DFT results

At the LDA level, Fe₅Al₃ (Im3̄m) ((001) in-plane biaxial strain of -1%) shows a strain energy per atom of 2.315 meV/atom and an average in-plane stress (tensile positive) of -3.477 GPa.
At the r²SCAN level, Y₂BiS₂ (I4/mmm) shows a ρ_calc of 5.296 g/cm3, a mean nearest-neighbour distance of 2.883 Å, a cell length a of 4.479 Å, a unit-cell parameter c of 14.10 Å and an average S-site bond length (4 nearest neighbors) of 2.653 Å.
At the PBEsol level, PuOs2 (Fd-3m) shows a bulk modulus K of 238 GPa.
According to TPSS, B₄PNSb₂ (Pmm2) has a mean density of states in a window of roughly ±0.2 eV centred on E_F of 0.075 states/eV per atom.
At the PET-OMat-S (machine-learned potential) level, Co₃PtNi₂ (I4₁/amd) shows a V/N of 11.7 Å³/atom.
According to HSE06, LuScSi₂ (Amm2) has a lowest optical phonon frequency at Γ (imaginary shown as negative) of 156.8 1/cm.
At the LDA level, FeCo₂Ni₉ (P4/mmm) shows a V/N of 10.1 Å³/atom.
At the r2SCAN+rVV10 level, A7 phosphorus (R3̄m) ((0001) in-plane biaxial strain of -3%) shows a V/N of 15.4 Å³/atom. In experiments on unstrained P (Cmce), the volume is 19.03 Å³/atom (293 K, diffraction).
At the PBEsol level, W₂Mo₂Ni (P1) ((001) in-plane biaxial strain of -0.75%) (remark: doubtful: it relaxed to a cell whose proportions differ from the given one's by over 8%) shows a V/N of 14.6 Å³/atom.
According to PBEsol+DMFT, Ti₂Co (I4/mmm) (under uniaxial strain of +1.2% in the [110] direction) has a computed energy gap of 0.00 eV. In the lab, unstrained Ti2Co (Fd-3m) shows a band gap of 0 eV (a metal, no gap).
At the r²SCAN level, monoclinic wolframite-type copper(II) tungstate (remark: not the ground state) shows a maximum local spin moment of 0.707 Bohr magnetons. As measured, CuWO4 (triclinic cuproscheelite, P-1) has an ordered moment of 0.67 μB (for Cu).
At the DD-RSH-CAM level, Mg₄Zn₄S₇Se (P3m1) ((101̄0) in-plane biaxial strain of -3%) shows a computed energy gap of 3.76 eV.
At the rVV10 level, hcp argon (P6₃/mmc) (under 2 GPa pressure) shows a V/N of 28.0 Å³/atom.
According to AM05, VNiSi (P63/mmc) has a mean density of states in a window of roughly ±0.2 eV centred on E_F of 0.952 states/eV per atom and an energy relative to the Pnma phase of 78.64 meV/atom.
According to PBEsol, Mn₂MoN (R3m) ((112̄0) in-plane biaxial strain of -2%) has a magnetization M of 0.29 Bohr magnetons per atom.
At the AM05+U level, Ba2NiF6 (I4/mmm) shows a maximum local spin moment of 1.864 Bohr magnetons. As measured, Ba2NiF6 (I4/mmm) has an ordered moment of 1.9 μB (tetragonal, for Ni, 4.2 K).